First-principles data

YLuAl2O6 (P2_1/c, monoclinic) | SevenNet-l3i5 (machine-learned potential) | lowest optical phonon at the zone centre (negative if imaginary) -85.11 cm⁻¹
Hf<sub>2</sub>ZrNb<sub>2</sub>N<sub>5</sub> (Immm), biaxial ε<sub>∥</sub> = +1.5%, (001) plane | DFT-PBEsol | energy relative to the unstrained cell 8.068 meV/atom | mean in-plane stress, positive in tension 7.605 GPa
SrMg<sub>2</sub>N<sub>2</sub> (P4mm), -0.5% strain applied along the [100] axis | AM05 | volume 16.4 Å³ per atom
SnBi<sub>4</sub>Te<sub>7</sub> (P-3m1), biaxial ε<sub>∥</sub> = +3.6%, (0001) plane | rev-vdW-DF2 | strain normal to the (0001) plane -4.088 %
K<sub>2</sub>Zn<sub>6</sub>O<sub>7</sub> (P4<sub>2</sub>/mnm), +1.5% biaxial strain parallel to (100), zero out-of-plane strain | DFT-PBEsol | calculated band gap 0.75 eV
TaNbBi2 (Imm2) | DFT (LDA) | volume 22.1 Å³ per atom
TiAlC<sub>2</sub> (P4/mmm) | DFT-r2SCAN | calculated band gap 0.00 eV
ordered Ga<sub>0.5</sub>Al<sub>1.5</sub>O<sub>3</sub> (R-3) | DFT-PBEsol | energy of formation -2.73 eV per atom
ordered Hf<sub>0.25</sub>Zr<sub>0.5</sub>Ti<sub>0.25</sub>O<sub>2</sub> (I-42m), +1.5% strain applied along the [100] axis | DFT-r2SCAN | hole mass (harmonic mean over directions) 1.697 m_e | energy relative to the unstrained cell 2.511 meV/atom | uniaxial stress, positive in tension 5.145 GPa
NaAgB<sub>2</sub>C<sub>2</sub> (P-3m1), at the lattice parameters of CuAgB<sub>2</sub>C<sub>2</sub> | DFT-PBEsol | density of states within about 0.2 eV of the Fermi level 0.236 states/eV per atom
ZnO, biaxial ε<sub>∥</sub> = -1.5%, (0001) plane | DFT-PBEsol | lowest optical phonon at the zone centre (negative if imaginary) 83.34 cm⁻¹
lanthanum chromite (Pm-3m) | DFT-HSE06 (remark: not the ground state) | net moment 0.60 μB per atom
Sn<sub>2</sub>Si<sub>4</sub>C<sub>5</sub>Ge (Pm), -1.2% strain applied along the [100] axis | PET-OMAD-S (machine-learned potential) | volume 13.2 Å³ per atom
Ge2SiN4 (Cc), +2.4% shear strain between [100] and [010] | DFT-PBEsol | mean electron mass 0.29 electron masses
BiSbSe<sub>3</sub>, sheet, biaxial strain ε<sub>∥</sub> = +2.4% | DFT-PBEsol | energy relative to the unstrained cell 8.629 meV/atom | mean in-plane stress, positive in tension 1.968 N/m
Sr<sub>2</sub>MnFeO<sub>6</sub> (P4/mmm) | DFT (LDA) | density of states within about 0.2 eV of the Fermi level 0.356 states/eV per atom | spin polarisation near the Fermi level 34.92 % | largest spin moment on one atom 2.640 μB
SiO2 (P6222) | BKS (force field) | volume 13.8 Å³ per atom [lab value: volume = 13.23 Å³/atom (diffraction)]
2H-SiC (P6<sub>3</sub>mc) | DFT (LDA) (remark: doubtful: it includes the strain energy of another functional's geometry) | energy of formation -0.29 eV per atom [lab value: SiC (phase not stated): formation enthalpy = -15 kcal/mol (298 K)]
ordered MoS<sub>1.75</sub>Se<sub>0.25</sub> (Cm), biaxial ε<sub>∥</sub> = +0.8%, (100) plane | GFN1-xTB (tight binding) (remark: doubtful: it relaxed to a cell whose proportions differ from the given one's by over 8%) | volume 18.5 Å³ per atom
CuMnRh2F12 (P-1) | DFT-r2SCAN (remark: not the ground state) | net moment 0.26 μB per atom
MnFe4Pt2Co3 (Pm) | DFT-PBE | net moment 2.04 μB per atom
HfWO<sub>5</sub> (C2/m), ordered, space group Cm, 71% unlike pairs | PET-OMat-S (machine-learned potential) | energy relative to the Pm order -42.83 meV/atom
L12 TiPd<sub>3</sub> | DFT-PBE | volume 15.1 Å³ per atom [lab value: volume = 13.94 Å³/atom (diffraction)]
K<sub>2</sub>SnTe<sub>3</sub> (Cmce), biaxial ε<sub>∥</sub> = -2.25%, (010) plane | r²SCAN0 | calculated band gap 2.47 eV
TaC (P-6m2), at the lattice parameters of TaN | SCAN | density of states within about 0.2 eV of the Fermi level 0.679 states/eV per atom | mean Fermi velocity 4.404 10⁵ m/s
MnB<sub>2</sub> (P6/mmm), biaxial ε<sub>∥</sub> = -1.2%, (11-20) plane | AM05 (remark: not the ground state) | calculated band gap 0.00 eV [lab value: unstrained MnB2 (P6/mmm): band gap = 0 eV (a metal, no gap)]
Hf2ZrTiO8 (Pmm2) | DFT-PBE | volume 11.1 Å³ per atom
Tb<sub>4</sub>Mn<sub>7</sub>Bi<sub>6</sub> (Im-3m) | DFT-PBE | energy of formation -0.08 eV per atom
chalcopyrite AgInSe<sub>2</sub> | PET-MAD-S 1.6 (machine-learned potential) | volume 28.0 Å³ per atom [lab value: volume = 27.00 Å³/atom (diffraction)]
Ag6InSn (P4/mmm), -1.5% biaxial strain in the (001) plane | DFT-PBE | mean in-plane stress, positive in tension -0.807 GPa
WMoSe2Te2 (P3m1), +0.8% uniaxial strain along [1-100] | rev-vdW-DF2 (remark: doubtful: the gap is so narrow that the bands may be crossed or inverted) | calculated band gap 0.12 eV
Ga3P2N (Cmc21), +2.4% uniaxial strain along [001] | DFT-PBE | calculated smallest direct gap 1.486 eV